Computed values

SCAN+rVV10 gives Ca2YS3 [P-3m1, trigonal] a theoretical band-gap energy of 0.0 eV. LDA gives TaNb3CN [Cm, monoclinic] a theoretical band-gap energy of 0.0 eV. GW (G0W0 from r2SCAN) predicts that CdScAsSe [R3m, rhombohedral] has a theoretical band-gap energy of 2.4 eV. CAM-B3LYP predicts that In4BiSb3 [P-43m] (+1.6% uniaxial strain along [001]) has a theoretical band-gap energy of 1.6 eV. TM gives CsKCd2P2 [C2/m, monoclinic] a theoretical band-gap energy of 0.4 eV. r2SCAN50 gives Cd6S5Se [P31m, trigonal] a theoretical band-gap energy of 4.5 eV. HSE06+D3(BJ) predicts that Bi3SbTe4I4 [P3m1, trigonal] has a theoretical band-gap energy of 1.4 eV. HISS predicts that Sr5Ga [P4/mmm, tetragonal] has a theoretical band-gap energy of 0.0 eV. HSE12s gives V2Pd [Fmmm, orthorhombic] a theoretical band-gap energy of 0.0 eV. LDA predicts that wurtzite CdSe [P63mc] has a theoretical band-gap energy of 0.4 eV. Experimentally, it has a band gap of 1.75 eV (hexagonal). HSE gives HfZrN2O [I4mm] (at 3 GPa) a theoretical band-gap energy of 2.9 eV. HSE gives Sr2Bi2O7 [Imma, orthorhombic] (uniaxial strain ε = -2.4% along [001]) a theoretical band-gap energy of 1.8 eV. r2SCANh predicts that Au2POF5 [Imm2] (on the lattice of Ag2POF5) has a theoretical band-gap energy of 2.1 eV. HSE predicts that TlBr2I [C2/m, monoclinic] has a theoretical band-gap energy of 2.5 eV. PBEsol+DMFT predicts that Sr2CuO3 [Immm] (+2% uniaxial strain along [001], other dimensions held) (remark: doubtful: the run may have ended in a false, metastable or unconverged electronic or spin state) has a theoretical band-gap energy of 0.0 eV. Measurements on unstrained Sr2CuO3 (single-chain cuprate, Immm) find a band gap of 1.5 eV. GGA-PBEsol predicts that PbS2 [Pnnm] has a theoretical band-gap energy of 0.5 eV. HSE12 gives CaAuInGa [C2/m, monoclinic] (under 1.5 GPa pressure) a theoretical band-gap energy of 0.0 eV. HSE predicts that InAl2NP2 [Imm2, orthorhombic] (under 2 GPa pressure) has a theoretical band-gap energy of 1.9 eV. SCAN+rVV10 predicts that Cd3Zr [P4/mmm, tetragonal] has a theoretical band-gap energy of 0.0 eV. GFN1-xTB (tight binding) gives SiGe [R3] (at 2.5 GPa) a theoretical band-gap energy of 0.0 eV. Experimentally, Si0.5Ge0.5 (alloy, amorphous) has an optical gap of 1.45 eV (film, hydrogenated a-Si,Ge:H, about 50 at.% Ge, glow discharge, Tauc plot). HSE predicts that CoSi [Pnma] (+0.5% uniaxial strain along [010]) has a theoretical band-gap energy of 0.0 eV. r2SCAN-L gives Sr2AgAl [Fm-3m, cubic] (keeping the Sr2AgZn lattice) a theoretical band-gap energy of 0.0 eV. optB88-vdW gives Ti2ZnN [R-3m, rhombohedral] a theoretical band-gap energy of 0.0 eV. HSEsol predicts that Sc9Hf2Zr [Immm, orthorhombic] (uniaxial strain ε = -0.75% along [010]) has a theoretical band-gap energy of 0.0 eV. HSE gives InGaAlAs3 [Cc, monoclinic] (keeping the InGaAlP3 lattice) a theoretical band-gap energy of 1.9 eV. GGA-PBEsol predicts that Y2Ag2SeS3 [Cm, monoclinic] has a theoretical band-gap energy of 1.8 eV. GW (G0W0 from r2SCAN) predicts that Mg2ZrO4 [C2/m] has a theoretical band-gap energy of 6.1 eV. DD-r2SCANH gives PbO [Pmn21] (on the lattice of SnO) a theoretical band-gap energy of 2.8 eV. Measurements on unstrained PbO (P4/nmm) find a band gap of 1.94 eV (300 K, optical absorption). B1WC gives Lu2MoO6 [I-42m] a theoretical band-gap energy of 5.0 eV. evGW@r2SCAN gives InGaS2Se [Cmc21, orthorhombic] (uniaxial strain ε = -1.5% along [010]) a theoretical band-gap energy of 2.8 eV. r2SCANh gives Sn8S3SeTe4 [R-3m, rhombohedral] (keeping the Pb8S3SeTe4 lattice) a theoretical band-gap energy of 0.4 eV. PBEsol+SOC gives wurtzite magnesium telluride [P63mc, hexagonal] a theoretical band-gap energy of 2.1 eV. In experiments on it, the band gap is 3.49 eV (β, wurtzite, direct).